Calculated properties

Crystal & Symmetry & System & Functional & Remark & Theoretical E_g [eV] & measured \\
\hline
tetragonal ThGeTe (100) surface & I4/mmm, #139 & 6.3 Å slab & r2SCAN & - & 0.00 & - \\
monoclinic ordered Al0.5Ga1.5O3 & Cm, #8 & - & HSE06@PBE & - & 4.49 & Al0.5Ga1.5O3 (alloy, monoclinic beta, C2/m): band gap 5.15 eV (film, XPS energy loss onset) \\
orthorhombic Lu2In3N5 & Immm, #71 & - & PBE & doubtful & 0.36 & - \\
Ta2NbGe6 & - & (001) film, thickness ≈ 14 Å, indexed as {0001} in the underlying hexagonal cell, W substituted for the outermost Ta & r2SCAN & - & 0.00 & - \\